Computed values

Calculations on Al$_3$As$_2$Sb (#119) ((110) biaxial strain, ε = +2.25%) with DD-PBE0 yield a calculated smallest direct gap of 1.437 eV.
With GGA-PBEsol, we obtain for Ca$_2$NiPt$_3$ (#166) a ΔE$_f$ of -0.8 eV/atom.
With GGA-PBEsol, we obtain for CaNiAlSi$_2$ (#119) an average DOS within approximately ±0.2 eV of the Fermi level of 0.243 states/eV per atom, a Hill shear modulus of 65.00 GPa, a Young's modulus (Voigt–Reuss–Hill average) of 160.8 GPa, a second-order elastic constant C$_{11}$ of 173.8 GPa, a second-order elastic constant C$_{12}$ of 51.36 GPa and a second-order elastic constant C$_{13}$ of 62.69 GPa.
Calculations on Ti$_3$MoAl$_2$ (#164) with PET-OMat-S (machine-learned potential) yield a ΔE$_f$ of -0.4 eV/atom.
Experimentally, CoGa (Pm-3m) has a formation enthalpy of -71 kJ/mol (B2). With TM, we obtain for B2 CoGa (Pm-3m) a ΔE$_f$ of -0.4 eV/atom.
With LDA, we obtain for ScCu$_2$ (#191) (remark: doubtful: it includes the strain energy of another functional's geometry) a ΔE$_f$ of -0.2 eV/atom.
Calculations on RbCuC$_2$ (#123) with SCAN yield a ΔE$_f$ of 0.2 eV/atom.
Measurements on Mg2V2O7 (P-1) find a volume of 12.13 Å³/atom (diffraction). With PET-OMAD-S (machine-learned potential), we obtain for Mg2V2O7 (C2/m) a volume of 12 Å3/atom.
With GGA-PBEsol, we obtain for FrCu$_3$S$_2$ (#164) a Debye characteristic temperature from elastic data of 153.9 K.
Calculations on CaNiCuSi$_2$ (#119) with HSE yield a second-order elastic constant C$_{33}$ of 173.8 GPa, a second-order elastic constant C$_{44}$ of 61.02 GPa, a Poisson's ratio (Hill) of 0.282, a polycrystalline P-wave velocity of 6.170 km s⁻¹, a polycrystalline shear wave velocity of 3.402 km s⁻¹ and a Debye characteristic temperature from elastic data of 450.8 K.
Calculations on ordered AlP$_{0.5}$As$_{0.25}$Sb$_{0.25}$ (#156) with r²SCAN (remark: without LO-TO splitting) yield a top zone-centre optical mode of 451 cm⁻¹.
Calculations on Hf$_2$TiSi$_6$ (#21) with rMS-RPBEl yield a volume of 15 Å3/atom.
Calculations on SrZnWO$_5$ (#15) with GGA-PBEsol yield a lowest zone-centre optic mode frequency (negative when imaginary) of -117.5 cm⁻¹, a direction-averaged optical dielectric constant of 4.861 and a static refractive index n(0) averaged over directions of 2.205.
Calculations on ordered ZrPdAgIn$_{0.5}$Al$_{0.5}$ (#115) with r2SCAN+SOC yield an average DOS within approximately ±0.2 eV of the Fermi level of 0.393 states/eV per atom.
Calculations on Y$_2$HfNiCu$_2$Al$_3$ (#38) with GGA-PBEsol yield a ΔE$_f$ of -0.5 eV/atom.
With GGA-PBEsol, we obtain for SrTaP$_2$O$_8$ (#12) ((001) biaxial strain, ε = +1%) a volume of 14 Å3/atom.
Calculations on CaAg$_3$Ga (#107) (keeping the BaAg$_3$Ga lattice) with r²SCAN (remark: without LO-TO splitting) yield a top zone-centre optical mode of 159 cm⁻¹.
Calculations on In$_2$LuAlSe$_5$S (#1) with MACE-MPA-0+D3(BJ) (machine-learned potential) yield a polycrystalline shear wave velocity of 1.907 km s⁻¹ and a Debye characteristic temperature from elastic data of 222.6 K.
Calculations on Ti4NbC4 (I4/m) with GGA-PBEsol yield a ΔE$_f$ of -0.8 eV/atom.
With WC, we obtain for Y3PdAg2 (P-3m1) an average DOS within approximately ±0.2 eV of the Fermi level of 0.689 states/eV per atom.
Calculations on TiSi2-type titanium digermanide with TASK yield an average DOS within approximately ±0.2 eV of the Fermi level of 0.308 states/eV per atom.
Experiment gives NbRh (P4/mmm) a band gap of 0 eV (L1_0, a metal, no gap). With SCAN+rVV10, we obtain for NbRh (P4/mmm) a calculated band gap of 0.0 eV.
Calculations on SrPd$_2$Ga (#166) with r²SCAN yield an intrinsic resistivity at 300 K of 12 μΩ cm.
With GFN1-xTB (tight binding), we obtain for Nb$_2$S (#129) (+3% uniaxial deformation along [110]) (remark: doubtful: it relaxed to a cell whose proportions differ from the given one's by over 8%; without LO-TO splitting) a top zone-centre optical mode of 247 cm⁻¹.